Calculated properties

At the GW (G0W0@LDA) level, rock-salt NaF [Fm-3m] shows a calculated min. direct gap of 10.67 eV. As measured, NaF (Fm-3m) has a band gap of 11.5 eV.
At the PBE+U level, hollandite-type MnO₂ (ferromagnetically ordered) shows a net magnetic moment μ of 1.00 μB per atom.